Computed values

Crystal; Symmetry; Method; Remark; Formation energy from the elements [eV atom⁻¹]; experiment
V₂SiO₅; I4₁/amd, no. 141; GGA-PBEsol; -; -2.47; -
K₆B₂SbAsP₂; P1, no. 1; SevenNet-l3i5 (machine-learned potential); -; -0.35; -
ordered HgSn₀.₅Si₀.₅Sb₂; I4̄, no. 82; LDA; -; 0.09; -
ordered Mg₀.₅Hg₀.₅S; P3m1, no. 156; MS-PBEl; -; -0.78; -
AlRh₂W; P4/mmm, no. 123; HSE; doubtful: it includes the strain energy of another functional's geometry; -0.77; -
TlYK₂I₆; R3, no. 146; r²SCAN; -; -1.63; -
Al₂InBP₄; R3m, no. 160; HSE; doubtful: it includes the strain energy of another functional's geometry; -0.29; -
SnZnTi₂; I4̄m2, no. 119; rSCAN; doubtful: it includes the strain energy of another functional's geometry; -0.25; -
AgCuMgSiSe₄; I4̄, no. 82; HSE; -; -0.65; -
V₃HfCo₄; Im3̄m, no. 229; r²SCAN; -; -0.17; -
SrNb2O6; C2/m; LDA; doubtful: it includes the strain energy of another functional's geometry; -3.23; -
KSeO₂Br; P2₁/m, no. 11; HSE; -; -1.12; -
ordered In₀.₇₅Ga₀.₂₅As₀.₅Sb₀.₅; Cm, no. 8; HSE; -; -0.29; -
Pt₅Rh; C2/m, no. 12; r2SCAN+SOC; doubtful: it includes the strain energy of another functional's geometry; 0.00; -
SnAg₂STe₂; P3m1, no. 156; PET-OMAD-S (machine-learned potential); -; -0.13; -
SrAgAsO4; Cmcm; r2SCAN+D3(BJ); -; -1.84; -
ordered PtGa₀.₂₅Al₀.₇₅; P4/mmm, no. 123; AM05; doubtful: it includes the strain energy of another functional's geometry; -0.82; -
Co₆N; P3̄1m, no. 162; r²SCAN; -; 0.09; -
zirconium trialuminide; P4/mmm, no. 123; LDA; -; -0.17; Al3Zr (I4/mmm): formation enthalpy -206 kJ/mol, or -0.535 eV per atom (at 298 K, by solution calorimetry)
MgIn2; Cmmm; GGA-PBEsol; -; -0.08; -
ordered Ba₀.₂₅Sr₀.₅Ca₀.₂₅Se; P2/m, no. 10; GGA-PBEsol; -; -2.04; -
Sn₂MnTiO₈; Immm, no. 71; LDA; doubtful: it includes the strain energy of another functional's geometry; -2.23; -
ZnCsSbCl₆; P312, no. 149; GGA-PBEsol; -; -1.27; -
VCuNi; P-6m2; PET-OMat-S (machine-learned potential); -; 0.05; -